When BeHgPbSe₄ (No. 40) is calculated with MACE-MPA-0 (machine-learned potential), the volume per atom is 27.9 Å³/atom.

We ran PBEsol on Mg₃STe₂ (No. 44) and found that its volume per atom is 29.3 Å³/atom.

When Au₅AgSb (No. 123) is calculated with SCAN+rVV10, the volume per atom is 19.0 Å³/atom.

When chalcostibite CuSbS₂ (uniaxial [010] strain of -1.2%) is calculated with CHGNet 0.3.0+D3(BJ) (machine-learned potential) (remark: doubtful: it relaxed to a cell whose proportions differ from the given one's by over 8%), the volume per atom is 19.6 Å³/atom. Experimentally, unstrained CuSbS2 (Pnma) has a volume of 20.70 Å³/atom (diffraction).

When Nb₃W₄Mo (No. 123) is calculated with SCAN+rVV10, the volume per atom is 16.3 Å³/atom.

We ran PBEsol on Ga₆AlPSb₆ (No. 44) and found that its volume per atom is 27.2 Å³/atom.

We ran BEEF-vdW on Mg3Hg4Se2Te5 (R3m) (+1.6% uniaxial strain along [0001]) and found that its volume per atom is 34.7 Å³/atom.

We ran r2SCAN on RuRhPtAl (No. 216) and found that its volume per atom is 14.3 Å³/atom.

When PbCdSn₂Te₄ (No. 10) is calculated with HSE06, the volume per atom is 31.6 Å³/atom.

We ran PBEsol on HfZr₃Ni₂Ge₂Si₂ (No. 8) (-1.5% (010) biaxial strain) and found that its volume per atom is 15.7 Å³/atom.

We ran PBEsol on Ca2Co2Cu (Immm) (spins parallel) and found that its volume per atom is 17.7 Å³/atom.

We ran r2SCAN on SrCrF₆ (No. 166) and found that its volume per atom is 12.5 Å³/atom. Experiment gives it a volume of 12.52 Å³/atom (diffraction).

When NaAg₃HfS₄ (No. 215) is calculated with PBEsol, the volume per atom is 24.2 Å³/atom.

When Ni₄Ag₃ (No. 139) is calculated with BEEF-vdW, the volume per atom is 14.2 Å³/atom.

We ran LDA on SbO₂ (No. 141) and found that its volume per atom is 15.1 Å³/atom. Experiment gives SbO2 (Pna21) a volume of 12.83 Å³/atom (diffraction).

We ran PBEsol on Ca₄FeNi₂C₅ (No. 12) (+3% (001) biaxial strain) (remark: not the ground state) and found that its volume per atom is 15.7 Å³/atom.